First-principles data

Compound	Symmetry	Case	Theory	Remark	Result	lab value
6H-SrIrO3	C2/c	neutral Ir vacancy, site 8f at 0.02 0.34 0.15, Ir-rich	DFT (r2SCAN)	-	formation energy of the unrelaxed defect 3.93 eV; change in total magnetization 3.5 Bohr magnetons	-
Mo5SiB2	I4/mcm	(110) surface, ending in half a plane of Mo over Mo2Si2	DFT (r2SCAN)	-	work function 4.31 eV	-
(10-14) TlKO2 surface	R-3m	terminated by O over KTl	DFT (r2SCAN)	-	surface energy γ 0.44 J m-2	-
(101) RuZrBa3O7 surface	I4mm	terminated by half a plane of Ba over O, Ba and O	DFT (r2SCAN)	-	work function 2.59 eV	-
MgCu2O4	I41/a	O interstitial	r2SCAN with HSE06 band edges	-	(2+/+) charge transition level above the VBM 0.68 eV; (2+/+) charge transition level below the CBM 1.44 eV; (+/0) charge transition level above the VBM 1.01 eV; (+/0) charge transition level below the CBM 1.11 eV	-
CdHg2Te3	Cc	Te vacancy defect, 4a (0.37, 0.42, 0.12), allowed μ_i giving the lowest defect ΔH_f	r2SCAN+rVV10 with HSE06 band edges	further charges may be stable	E_form at the VBM (q = +2) 0.70 eV; E_form at the VBM (q = 0) 1.28 eV	-
strontium tellurate	Pbcn	interstitial H	DD-RSH-CAM	-	(+/-) charge transition level above the VBM 4.88 eV; (+/-) charge transition level below the CBM 1.66 eV	-
(100) PtCo2 surface	C2/m	terminated by half a plane of Co over CoPt	DFT (r2SCAN)	-	work function 4.53 eV	-
CaSnB2O6	R-3	O interstitial, under the most favorable growth conditions for the defect	r2SCAN with HSE06 band edges	further charges may be stable	E_form at the VBM (q = +1) 2.25 eV; E_form at the VBM (q = 0) 3.15 eV; E_form at the VBM (q = -1) 6.07 eV; E_form at the VBM (q = -2) 9.36 eV	-
epsilon-Ag2V4O11	C2/m	interstitial O	r2SCAN with HSE06 band edges	further charges may be stable	number of unpaired electrons per defect of charge +1 1; number of unpaired electrons per defect of charge 0 0.00; number of unpaired electrons per defect of charge -2 0.00	-
FePS	P21/c	N on S's site, in the growth that favours it most	r2SCAN with HSE06 band edges	-	E_form at the VBM (q = +3) 1.86 eV; E_form at the VBM (q = +2) 1.63 eV; E_form at the VBM (q = +1) 2.11 eV; E_form at the VBM (q = 0) 2.89 eV; E_form at the VBM (q = -1) 3.70 eV	-
LaTlGeSe4	Pbca	-	r2SCAN+rVV10	-	V/N 28.1 A^3/atom	volume = 28.07 Å³/atom (175 K, diffraction)